Computed values

Within HSE06 hybrid DFT, Al1 N8 Sc1 Y6 (space group P2/m) is found to have a calculated VBM–CBM gap of 1.15 eV. Experiment gives BN (F-43m) a band gap of 6.36 eV (cubic, indirect). Within DFT (PBEsol), c-BN is found to have a calculated VBM–CBM gap of 4.28 eV. When LiI (Fm-3m) is measured, the band gap is 6.4 eV. Within HSE06+D3(BJ), LiI (space group P63/mmc) is found to have a calculated VBM–CBM gap of 5.46 eV. Ir1 Re3 (space group Pm-3m) ((001) plane strained biaxially by -2%) was studied in HSE12, where its calculated VBM–CBM gap equals 0.00 eV. Cu1 F6 Ge1 Rb1 (space group P312) was studied in HSE06 hybrid DFT, where its calculated VBM–CBM gap equals 3.10 eV. Within DFT (PBEsol), Ag2 Au2 Ba1 Se8 Sn2 Sr1 (space group P2) is found to have a calculated VBM–CBM gap of 0.00 eV. Within HISS, Ni3 Pt4 W2 (space group C2/m) is found to have a calculated VBM–CBM gap of 0.00 eV. Ca1 Ga1 La1 Pb1 (space group Amm2) was studied in HSE06 hybrid DFT, where its calculated VBM–CBM gap equals 0.00 eV. B1 C1 U1 (space group Cmcm) ((001) plane strained biaxially by +2.4%) was studied in HSE06 hybrid DFT, where its calculated VBM–CBM gap equals 0.00 eV. Sc2In2GaN5 (space group R3m) was studied in GW (G0W0 from r2SCAN), where its calculated VBM–CBM gap equals 1.98 eV. Measurements on SnSe (Pnma) find a band gap of 0.9 eV (indirect). Within HSE06@PBE, beta-SnSe is found to have a calculated VBM–CBM gap of 0.47 eV. Within r2SCAN meta-GGA, As1 Te3 Tl3 (space group R3m) is found to have a calculated VBM–CBM gap of 0.42 eV. Within vdW-DF-C09, Pb1 S1 Se1 Zn1 (space group P63mc) is found to have a calculated VBM–CBM gap of 1.08 eV. Be1 Pb4 S3 Se2 (space group I4/mmm) was studied in HSE06 hybrid DFT, where its calculated VBM–CBM gap equals 1.53 eV. Within HSE06 hybrid DFT, CsSrCO3F (space group P-6m2) (-3% biaxial strain in the (11-20) plane, other dimensions held) is found to have a calculated VBM–CBM gap of 6.22 eV. Ba4 O5 Sr1 (space group C2/m) was studied in HSE06 hybrid DFT, where its calculated VBM–CBM gap equals 3.50 eV.